Comparing methods with experiment: lattice constant a

Ba3In2O6 (I4/mmm)
- calculated, r2SCAN: 4.203 Å
- calculated, PBEsol: 4.188 Å
- calculated, HSE06: 4.193 Å
- lab: 4.192 Å (diffraction)
- lab: 4.187 Å (diffraction)

LaCuSi (P63/mmc)
- calculated, r2SCAN: 4.219 Å
- calculated, PBEsol: 4.18 Å
- lab: 4.265 Å (diffraction)

hexagonal Fe2Ge
- calculated, PBEsol: 4.054 Å
- lab: 4.03 Å (NiAs type, composition may deviate from nominal)
- lab: 4.04 Å (NiAs type)

cubic SrTiO3 (Pm-3m)
- calculated, r2SCAN: 3.907 Å
- calculated, r²SCANh: 3.896 Å
- calculated, LDA: 3.862 Å
- calculated, revPBE: 3.962 Å
- calculated, PBE0: 3.894 Å
- calculated, PBEsol: 3.893 Å
- calculated, PBE: 3.941 Å
- calculated, r²SCAN+rVV10: 3.897 Å
- lab: 3.905 Å (cubic perovskite, bulk)

LiBa5Nb4O15 (R-3m)
- calculated, r2SCAN: 5.804 Å
- lab: 5.801 Å (298 K, diffraction)

BaLaCo2O6 (P4/mmm)
- calculated, PBEsol: 3.85 Å
- lab: 3.9 Å (X-ray powder diffraction)

cubic perovskite KMnF3 (Pm-3m)
- calculated, LAK: 4.192 Å
- calculated, PBE+U: 4.278 Å
- calculated, PBE0: 4.208 Å
- calculated, revTPSS: 4.205 Å
- calculated, LDA: 4.078 Å
- calculated, r2SCAN: 4.184 Å
- calculated, B3LYP: 4.233 Å
- calculated, optB86b-vdW: 4.201 Å
- lab: 4.189 Å (cubic perovskite, 298 K)
- lab: 4.19 Å
- lab: 4.182 Å (cubic perovskite, X-ray diffraction)

KAgO (I4/mmm)
- calculated, PBE: 9.992 Å
- calculated, PBEsol: 9.755 Å
- calculated, r2SCAN: 9.843 Å
- lab: 9.925 Å (diffraction)

Mg3Ag (P63/mmc)
- calculated, PBEsol: 6.081 Å
- calculated, PBE: 6.156 Å
- lab: 4.88 Å

scheelite-type CeVO4
- calculated, PBEsol: 5.113 Å
- lab: 5.163 Å (powder X-ray diffraction)
- lab: 5.165 Å (scheelite, high-pressure form)

KZn2BO3Cl2 (R32)
- calculated, HSE06: 4.956 Å
- calculated, r2SCAN: 4.948 Å
- calculated, PBEsol: 4.955 Å
- lab: 4.962 Å (293 K, X-ray diffraction)

LiO2Cl (P42/ncm)
- calculated, rev-vdW-DF2: 4.722 Å
- calculated, HSE06+D3: 4.694 Å
- lab: 4.722 Å (293 K, diffraction)